| compound | symmetry | case | theory | remark | result | observed |
|---|---|---|---|---|---|---|
| AlGaIn2O6 | R3 | +1% biaxial strain in the (0001) plane | r2SCAN+D4 | - | hole eff. mass (directional harmonic avg.) 1.944 m_0 | - |
| Ni3Cu3Sn2 | Pmm2 | - | DFT (PBEsol) | - | cell volume per atom 13 Å³ per atom | - |
| tellurium | Pm-3m | +2% biaxial strain in the (001) plane, other dimensions held | rSCAN | doubtful | energy difference ΔE with respect to the unstrained lattice 9.341 meV per atom | - |
| tin monocarbide | P6_3mc | - | DFT (PBEsol) | - | cell volume per atom 16 Å³ per atom | - |
| V2O2Se | I4_1md | at 3 GPa | DFT (PBEsol) | - | mean density of states in a window of roughly ±0.2 eV centred on E_F 0.832 states/eV per atom; spin polarisation of the electronic states near the Fermi level 10.50 %; largest local magnetic moment (spin contribution) 0.670 μB | - |
| TaLi2AsO6 | R3 | - | DFT (PBEsol) | - | electron effective mass 0.73 m_0 | - |
| ZB indium monophosphide | - | -0.75% uniaxial strain along [110] | GW (G₀W₀@LDA) | - | computed minimum direct energy gap 1.148 eV | unstrained InP (zincblende, F-43m): band gap = 1.42 eV |
| Pb2CuRbCl6 | P4/mmm | - | LAK | doubtful: it includes the strain energy of another functional's geometry | formation enthalpy -1.1 eV per atom | - |
| tin(IV) oxide | P4_2/nmc | - | HSE06 hybrid DFT | - | computed band gap 2.4 eV | SnO2 (tetragonal, P42/mnm): band gap = 3.6 eV |
| MoHfS3 | P2_1/m | - | MACE-MPA-0 (machine-learned potential) | - | formation enthalpy -1.1 eV per atom | - |
| BiSbSe2Te | R3m | - | DFT-LDA | doubtful: the gap is so narrow that the bands may be inverted | electron effective mass 0.11 m_0 | - |
| Ni3Pt | C2/m | no spin | RPBE | - | cell volume per atom 12 Å³ per atom | - |
| rock-salt NbC | Fm-3m | +2.4% biaxial strain in the (001) plane | DFT (PBEsol) | - | cell volume per atom 11 Å³ per atom | unstrained NbC (Fm-3m): volume = 11.16 Å³/atom (diffraction) |
| In2Si2O7 | C2/m | -1% biaxial strain in the (001) plane | DFT (PBEsol) | doubtful | hole eff. mass (directional harmonic avg.) 1.983 m_0 | - |
| FeZr2Se2S2 | Cm | +1% biaxial strain in the (001) plane | DFT (PBE) | - | largest local magnetic moment (spin contribution) 2.261 μB; energy difference ΔE with respect to the unstrained lattice 1.484 meV per atom; mean biaxial stress (tension positive) 1.181 GPa | - |
| GeSiO4 | P-421m | - | HSE06@PBE | - | computed band gap 5.0 eV | - |
| Al3GaAs3Sb | Ima2 | - | PET-OMat-S (machine-learned potential) | - | cell volume per atom 25 Å³ per atom | - |
| Cr2CuScS4 | P4/mmm | at 2.5 GPa | DFT (PBE) | - | largest local magnetic moment (spin contribution) 0.858 μB | - |
| VHf2NbO8 | I-4 | - | r2SCAN meta-GGA | doubtful | electron effective mass 1.59 m_0 | - |
| Ge6O | P-31c | - | MACE-MPA-0 (machine-learned potential) | - | formation enthalpy 0.1 eV per atom | - |
| RbBe2BO3F2 | R32 | on the lattice of CsBe2BO3F2 | DFT (PBE) | without LO-TO splitting | highest phonon wavenumber at q = 0 (without LO–TO splitting) 1249 cm⁻¹ | - |
| Ni2OSe | R-3m | - | PW91 | - | computed band gap 0.0 eV | - |
| tungsten(IV) telluride | - | atomically thin sheet | HSEsol | - | ionization energy 5.1 eV | - |
| Pb4GeSn3 | P2 | - | r2SCAN meta-GGA | - | unit-cell parameter a 6.624 Å; lattice parameter b 6.656 Å; length of lattice vector c 6.684 Å; theoretical density 7.085 g/cm3; average distance from each atom to its closest neighbor 2.806 Å; conventional unit-cell parameter β 90.22 deg | - |
| alpha-elemental tin | - | - | DFT-LDA | - | cell volume per atom 34 Å³ per atom | volume = 34.19 Å³/atom (diffraction) |
| NiCoB2 | Amm2 | +1.5% biaxial strain in the (001) plane | DFT (PBEsol) | - | unit-cell parameter a 3.018 Å; lattice parameter b 2.918 Å; length of lattice vector c 7.126 Å; theoretical density 7.371 g/cm3; average distance from each atom to its closest neighbor 1.925 Å; minimum distance from B to its nearest neighbors 1.812 Å | - |
| L12 scandium trialuminide | - | -0.75% biaxial strain in the (001) plane | DFT (PBE) | - | minimum optical phonon frequency ω_min at the Γ point (imaginary modes negative) 232.4 cm⁻¹ | - |
| CaMg2Sb2 | P-3m1 | - | PBE+D3(BJ) | - | cell volume per atom 27 Å³ per atom | volume = 28.51 Å³/atom (diffraction) |
| WTiN2 | P-3m1 | at 15 GPa | revPBE | - | computed band gap 0.0 eV | - |
| GdCo3B2 | P6/mmm | +3% uniaxial strain along [0001] | LDA (VWN) | - | net magnetization 1.2 μB per atom | unstrained GdCo3B2 (P6/mmm): saturation moment per atom = 1.08 μB |
| SnGe | P3m1 | +2% biaxial strain in the (0001) plane | r2SCAN meta-GGA | - | energy difference ΔE with respect to the unstrained lattice 7.536 meV per atom; mean biaxial stress (tension positive) 2.160 GPa | - |
| Ni2CoFe | R3m | - | MEAM (force field) | - | elastic modulus C11 300.0 GPa; elastic modulus C12 145.7 GPa; elastic modulus C13 99.37 GPa; elastic modulus C33 368.4 GPa; elastic modulus C44 24.23 GPa | - |